[GGA-PBEsol] beta-Ga2O3 (C2/m): lattice parameter a = 12.28 Å, unit-cell edge length b = 3.047 Å, c = 5.810 Å, ρ = 5.895 g/cm³, average nearest-neighbor distance ⟨dNN⟩ = 1.867 Å, cell angle beta (conventional cell) = 103.7 ° [lab value: a = 4.982, c = 13.433 Å (298 K, on the paper's own axes), density 5.88 g/cm³ (β, X-ray density)]
[r²SCAN] WS3 (tungsten trisulfide) (P6/mmm), at 8 GPa: lattice parameter a = 8.776 Å, c = 4.542 Å, ρ = 4.604 g/cm³, average nearest-neighbor distance ⟨dNN⟩ = 2.283 Å, average S-site bond length (2 nearest neighbors) = 2.286 Å
[CHGNet 0.3.0 (machine-learned potential)] ZrTiNbN3 (Imm2), -0.8% biaxial strain in the (001) plane: volume per atom = 10.9 Å³/atom
[GGA-PBE] NaSb (P4/mmm) (remark: doubtful): density of electronic states g(E) within roughly 0.2 eV on either side of the Fermi level = 0.363 states/eV per atom
[r²SCAN] Al2YLaO6 (P4/mmm), at 3 GPa: volume per atom = 10.3 Å³/atom
[GGA-PBE] geikielite (magnesium titanate): ρ = 3.788 g/cm³, average nearest-neighbor distance ⟨dNN⟩ = 1.915 Å, lattice parameter a = 5.100 Å, c = 14.03 Å, average Mg-site bond length (6 nearest neighbors) = 2.123 Å [lab value: density 4.05 g/cm³ (geikielite, natural mineral, specific gravity), a = 5.054, c = 13.898 Å (ilmenite, ceramic, hexagonal setting, X-ray diffraction)]
[GGA-PBEsol] KLiSnN2 (P-4m2), -0.5% biaxial strain in the (100) plane (remark: without LO-TO splitting): maximum zone-center phonon frequency (no LO-TO splitting) = 560 cm⁻¹
[GFN1-xTB (tight binding)] SnSi4 (Cm), -1% biaxial strain in the (010) plane: volume per atom = 23.3 Å³/atom
[GW (G0W0@PBE)] rock salt lithium chloride (Fm-3m): calculated bandgap energy = 9.17 eV [lab value: band gap 9.5 eV (rock-salt, approximate)]
[GGA-PBE] ZnSiN2 (zinc silicon nitride) (R-3m), -2% biaxial strain in the (0001) plane: volume per atom = 8.5 Å³/atom
[GGA-PBEsol] CsI (cesium iodide) (Fm-3m), +2% biaxial strain in the (111) plane: calculated bandgap energy = 3.85 eV [lab value: unstrained CsI (Pm-3m): optical gap 5.88 eV (9 K, three-photon spectroscopy)]
[LDA] ZnMgSe2 (R3m) (remark: without LO-TO splitting): maximum zone-center phonon frequency (no LO-TO splitting) = 303 cm⁻¹